DFT results

1. Heusler Cu$_{2}$TiIn [Fm$\bar{3}$m, No. 225]: PBE density 7.84 g cm⁻³, ΔE vs. competing phases -4 meV/atom, crystal binding energy relative to isolated atoms 3.78 eV atom⁻¹, density of states at the Fermi level 0.50 per eV per atom
2. BiTeF [P63mc]: r2SCAN+D4 net magnetic moment μ 0.00 μ_B/atom
3. KLuTiO$_{4}$ [P4/nmm, No. 129]: HSE06 mean atomic volume 13.5 Å3/atom
4. GdPd6Hg [Fm-3m]: r2SCAN mean atomic volume 16.7 Å3/atom
5. LaAc$_{3}$Fe$_{4}$O$_{12}$ [Im$\bar{3}$m, No. 229]: r2SCAN linear response, Monte Carlo Néel temperature from linear-response theory 782 K
6. SrCuF$_{4}$ [I4/mcm, No. 140]: PBE mean atomic volume 14.8 Å3/atom [experiment: volume = 14.16 Å³/atom (diffraction)]
7. rock-salt CoO [Fm-3m]: G0W0@HSE06 minimum direct quasiparticle gap within a single spin channel (G_0W_0, HSE06 starting point) 4.69 eV, splitting between majority- and minority-spin conduction band edges in HSE06-based G0W0 0.00 eV, G0W0 quasiparticle band gap with an HSE06 starting point 3.72 eV, energy separation between spin-up and spin-down valence band maxima from one-shot GW on HSE06 0.00 eV
8. NaRa$_{2}$IO$_{6}$ [P6$_{3}$/mmc, No. 194]: r2SCAN density 6.07 g cm⁻³, ΔE vs. competing phases 200 meV/atom, crystal binding energy relative to isolated atoms 3.98 eV atom⁻¹
9. Cs4InSbCl12 [P4/mmm]: HSE06 theoretical lowest direct bandgap 2.13 eV
10. hexagonal ZnTiO$_{3}$: r2SCAN first-step silicon uptake by weight of starting material 4.4 %
11. LaScS3 [Pnma]: r2SCAN S release energy relative to solid S 2.69 eV per S atom, weight loss as sulfur in the first decomposition step 3.4 %
12. K6LaSb3 [C2/m]: r2SCAN density 2.91 g cm⁻³, ΔE vs. competing phases 30 meV/atom, crystal binding energy relative to isolated atoms 2.39 eV atom⁻¹
13. α-TeO$_{2}$: PBE net magnetic moment μ 0.00 μ_B/atom
14. Cs$_{6}$PdSbBr [P$\bar{6}$, No. 174]: the learned potential PET-MAD, at its own relaxed structure and not DFT's MLIP equilibrium volume V$_{0}$ 48.80 Å3/atom, E$_{form}$ (relaxed and evaluated with an ML potential) -0.650 eV atom⁻¹, ML-predicted energy above hull at the ML-relaxed geometry 51 meV/atom
15. K$_{2}$CrTe$_{2}$ [C2/m, No. 12]: r2SCAN+rVV10 largest local moment 3.67 μ_B, magnetization 0.26 T, ferromagnetic stabilization energy relative to the lowest competing magnetic order 7 meV per magnetic atom
16. Os$_{3}$Al$_{4}$Si [P4/mmm, No. 123]: r2SCAN net magnetic moment μ 0.00 μ_B/atom